compound; symmetry; system; theory; remark; result; observed
Ti2CuAl; Cmmm; -; revTPSS; -; "electronic density of states near the Fermi level (within about 0.2 eV) 1.029 states/eV per atom; average band velocity magnitude at EF 3.027 10⁵ m/s"; -
hcp nickel; P63/mmc; -; r²SCAN; -; "electronic density of states near the Fermi level (within about 0.2 eV) 1.505 states/eV per atom; average band velocity magnitude at EF 2.590 10⁵ m/s; spin polarization around the Fermi energy -80.57 %; largest local spin magnetic moment μ_spin 0.696 Bohr magnetons"; Ni (Fm-3m): ordered moment = 0.62 μB (for Ni, neutron scattering)
PtBi2; I4/mmm; +2% biaxial strain in the (001) plane, other dimensions held; optB88-vdW; -; "electronic density of states near the Fermi level (within about 0.2 eV) 0.471 states/eV per atom; energy relative to the unstrained structure 8.003 meV per atom; average in-plane stress (tensile positive) 2.246 GPa"; -
Be4CuZn; F-43m; -; GGA-PBE; -; electronic density of states near the Fermi level (within about 0.2 eV) 0.153 states/eV per atom; -
Hf2SiO; R-3m; -; TPSS; doubtful; electronic density of states near the Fermi level (within about 0.2 eV) 0.236 states/eV per atom; -
As3Se2S; P-3m1; at 20 GPa; GGA-PBEsol; -; electronic density of states near the Fermi level (within about 0.2 eV) 0.413 states/eV per atom; -
cubic perovskite barium metaplumbate; -; -; PW91; doubtful; electronic density of states near the Fermi level (within about 0.2 eV) 0.153 states/eV per atom; -
Ti3Ru5; Im-3m; -; r²SCAN; -; "electronic density of states near the Fermi level (within about 0.2 eV) 0.715 states/eV per atom; spin polarization around the Fermi energy -16.69 %; largest local spin magnetic moment μ_spin 1.401 Bohr magnetons"; -
CoSi; Fm-3m; -; GGA-PBE; -; "electronic density of states near the Fermi level (within about 0.2 eV) 0.754 states/eV per atom; average band velocity magnitude at EF 4.281 10⁵ m/s; relative total energy (P213 phase taken as zero) 702.2 meV per atom"; -
RuCo; Cm; -; GGA-PBEsol; -; "electronic density of states near the Fermi level (within about 0.2 eV) 1.287 states/eV per atom; spin polarization around the Fermi energy 0.00 %; largest local spin magnetic moment μ_spin 0.651 Bohr magnetons"; -
CaIn2Si2; P4mm; (001) plane strained biaxially by +2%; revTPSS; doubtful; electronic density of states near the Fermi level (within about 0.2 eV) 0.176 states/eV per atom; -
Mg2Sn2STe3; Pmmm; (001) plane strained biaxially by +3%; GGA-PBEsol; -; "electronic density of states near the Fermi level (within about 0.2 eV) 0.089 states/eV per atom; energy relative to the unstrained structure 13.61 meV per atom; average in-plane stress (tensile positive) 2.638 GPa"; -
B2 nickel monoaluminide; Pm-3m; external pressure of 3 GPa; LDA; -; "electronic density of states near the Fermi level (within about 0.2 eV) 0.391 states/eV per atom; average band velocity magnitude at EF 7.297 10⁵ m/s"; -
scandium dihydride (ScH2); Fm-3m; cell parameters taken from LuH2; GGA-PBEsol; -; "electronic density of states near the Fermi level (within about 0.2 eV) 0.273 states/eV per atom; average band velocity magnitude at EF 5.053 10⁵ m/s"; -
VGa2; P6222; -; optB86b-vdW; -; electronic density of states near the Fermi level (within about 0.2 eV) 0.875 states/eV per atom; -
La2PN; P4/mmm; cell parameters taken from Y2PN; GGA-PBE; -; "electronic density of states near the Fermi level (within about 0.2 eV) 0.223 states/eV per atom; average band velocity magnitude at EF 3.174 10⁵ m/s; Hill shear modulus 58.69 GPa; VRH Young's modulus 158.1 GPa; elastic stiffness constant C11 247.2 GPa; elastic stiffness constant C12 184.4 GPa"; -